Compound; Symmetry; System; Method; Computed direct gap Eg,dir [eV]; experiment
CdZnSSe; #156; -; GGA-PBE; 1.052; Cd0.5Zn0.5S0.5Se0.5 (wurtzite, P63mc): band gap 2.43 eV (film, 300 K, optical transmission)
Cd2SeTe; #115; -; GW (G0W0 from PBEsol); 1.026; -
SiC; #156; uniaxial strain ε = -1% along [1-100]; GFN1-xTB (tight binding); 2.124; unstrained SiC (3C, F-43m): smallest direct gap 6.0 eV (298 K)
MgZnO2; P3m1; -0.75% biaxial strain in the (0001) plane; HSE06@PBE; 3.600; MgZnO2 (alloy, P63mc): band gap 4.5 eV (film)